Computed values

Q: What does PBEsol give for PtV4 in R-3m, #166 (remark: without LO-TO splitting)?
A: The top optical phonon is 313 cm-1.

Q: What does PBEsol give for lithium orthotantalate in C2/m, #12 (under biaxial strain of +2% in the (001) plane) (remark: without LO-TO splitting)?
A: The top optical phonon is 745 cm-1.

Task: estimate the PET-OMAD-S (machine-learned potential) result for MgSnCu3Ag in R3m (remark: without LO-TO splitting).
Answer: top optical phonon 292 cm-1

Q: What does PBEsol give for Cu3TaZn2 in P4/mmm, #123 (remark: without LO-TO splitting)?
A: The top optical phonon is 225 cm-1.

As measured, KNbO3 (orthorhombic perovskite, Amm2) has a highest zone-centre phonon of 602 cm⁻¹ (ceramic, 300 K, Raman scattering).
Task: estimate the LDA result for tetragonal perovskite potassium niobate (remark: without LO-TO splitting).
Answer: top optical phonon 567 cm-1

Q: What does r²SCAN+D3(BJ) give for Cl3GeH4N in R3, #146 (at 1 GPa) (remark: without LO-TO splitting)?
A: The top optical phonon is 3411 cm-1.

When unstrained GaTe (monoclinic, C2/m) is measured, the highest zone-centre phonon is 283.8 cm⁻¹ (angle-resolved polarized Raman).
Q: What does r²SCAN+D3(BJ) give for m-gallium telluride (+4.5% [010] uniaxial strain) (remark: without LO-TO splitting)?
A: The top optical phonon is 282 cm-1.

Q: What does HSE06 give for AlMgPt6 in P4/mmm, #123 (remark: without LO-TO splitting)?
A: The top optical phonon is 294 cm-1.

Q: What does r²SCAN give for CSi6Sn3 in Imm2, #44 (under biaxial strain of +1% in the (001) plane) (remark: without LO-TO splitting)?
A: The top optical phonon is 478 cm-1.

Q: What does r²SCAN give for Be2Zn3CdSe2Te4 in C2 (+1% uniaxial strain along [100]) (remark: without LO-TO splitting)?
A: The top optical phonon is 455 cm-1.

Task: estimate the HSE06+D3(BJ) result for calcium thioaluminate in R-3m, #166 (remark: without LO-TO splitting).
Answer: top optical phonon 611 cm-1

Task: estimate the r²SCAN+rVV10 result for Br3ClCsOV in P1, #1 (lattice parameters set to RbVOBr3Cl values) (remark: without LO-TO splitting).
Answer: top optical phonon 1020 cm-1